Calculated properties

PoTe (Fm-3m) / r2SCAN meta-GGA / atomic volume 34.8 Å³/atom
CsCl-type LuPd (Pm-3m), wavelength: 633, thickness: 10 / PBEsol, from the optical spectrum / conduction-electron plasma energy 6.97 eV
Nb₂Mo₂O₁₁ (C2) / r2SCAN+rVV10 / frequency of the lowest-lying optical mode 50 cm⁻¹ / frequency of the highest optical mode at the Γ point (LO–TO splitting included) 1000 cm⁻¹
Os₂Pt (P-3m1) / time-dependent r2SCAN / position of the main maximum of −Im(1/ε) in TD-DFT 32.8 eV
RbCuO (Cmcm) / r2SCAN+rVV10 / atomic volume 22.9 Å³/atom; vs measured: RbCuO (I4/m): volume = 22.12 Å³/atom (diffraction)
Nb₂Pd₃Se₈ (Pbam) / r2SCAN meta-GGA / net spin moment 0.00 μB/atom
CsPdCl₃ (Ibam) / r2SCAN+rVV10 / ΔHf -1.39 eV/atom
sillenite Bi₁₂SiO₂₀ / r2SCAN, averaged at 300 K / avg. mh* 1.67 m0